DFT results

PBEsol gives PbTi₂HfO₆ [No. 123] a formation energy from the elements of -2.35 eV/atom.
When unstrained Ba2ScTaO6 (Fm-3m) is measured, the band gap is 4.66 eV (powder, diffuse reflectance). HSEsol gives Ba2ScTaO6 [Fm-3m] (on the lattice of Ba2GaTaO6) a calculated smallest valence-to-conduction band gap at the same k-point of 4.702 eV.
SevenNet-0 (machine-learned potential) gives Sr₂HfTiO₆ [No. 38] an atomic volume of 13.5 Å³ per atom.
Experimentally, Ni (Fm-3m) has a saturation moment per atom of 0.616 μB (near 0 K). SCAN predicts that Ni [No. 225] has a net spin moment of 0.78 μ_B/atom.
LDA gives In₃P₂As [No. 119] a bulk modulus K of 67 GPa.
Experiment gives SnO2 (rutile, P42/mnm) a formation enthalpy of -138.8 kcal/mol. PBE gives anatase-type SnO₂ [No. 141] a formation energy from the elements of -1.59 eV/atom.
LDA gives NiSiAs [No. 216] a lowest zone-centre optic mode frequency (negative when imaginary) of 186.9 cm^-1.
PET-OMAD-S (machine-learned potential) predicts that MgTl2C2 [P-3m1] has a lowest zone-centre optic mode frequency (negative when imaginary) of 43.92 cm^-1.
PET-MAD-S 1.6 (machine-learned potential) predicts that SiGe [No. 8] has an atomic volume of 21.4 Å³ per atom.
r2SCAN gives Zn₂SnSiO₆ [No. 146] (+3% (112̄0) biaxial strain, out-of-plane dimension fixed) an effective mass of electrons of 0.25 mₑ.
rev-vdW-DF2 predicts that TaNbTe4 [P-6m2] has a density of states N(E) averaged over approximately EF ± 0.2 eV of 0.984 states/eV per atom.
When Ge2SSe (alloy, Pnma) at ambient pressure is measured, the smallest direct gap is 1.38 eV (polarised absorption and photoreflectance). RPBE predicts that Ge₂SSe [No. 38] (at p = 1 GPa) has a calculated smallest valence-to-conduction band gap at the same k-point of 0.837 eV.